Compound, Symmetry, System, Functional, Remark, Maximum zone-center phonon frequency (no LO-TO splitting) [cm^-1], observed
wurtzite ZnSe, -, -1.5% (10-10) biaxial strain, r2SCAN+D4, without LO-TO splitting, 228, "unstrained ZnSe (zinc blende, F-43m): highest zone-centre phonon 205 cm⁻¹ (powder, 300 K, Raman scattering)"
monoclinic Cd2Sn2As2BiSb, C2, -1.2% [100] uniaxial strain, SevenNet-l3i5+D3(BJ) (machine-learned potential), without LO-TO splitting, 200, -
tetragonal Cu4MnSe4, I-42m, P = 16 GPa, PET-OMat-S (machine-learned potential), without LO-TO splitting, 303, -
tetragonal MnCo5Pd2, I4/mmm, -, MACE-MPA-0 (machine-learned potential), without LO-TO splitting, 227, -
tetragonal MnCoAl, P4/nmm, -, DFT (PBEsol), without LO-TO splitting, 361, -
tetragonal YAlO2S, P4mm, -, BLYP, without LO-TO splitting, 583, -
hexagonal Ca2Zn2SiGe, P-6m2, -, PET-OMAD-S (machine-learned potential), without LO-TO splitting, 313, -
L12 Ag3In, -, -, WC, without LO-TO splitting, 165, -
orthorhombic CaHg2Cd2S5, Imm2, -, DFT (PBEsol), without LO-TO splitting, 319, -
In5Sb3As2, C2, -, r2SCAN meta-GGA, without LO-TO splitting, 209, -
YAlV2O8, I-4, -, r2SCAN meta-GGA, without LO-TO splitting, 861, -
Bi2OS2, P4/nmm, +3% biaxial strain in the (110) plane, r2SCAN+D3(BJ), without LO-TO splitting, 470, -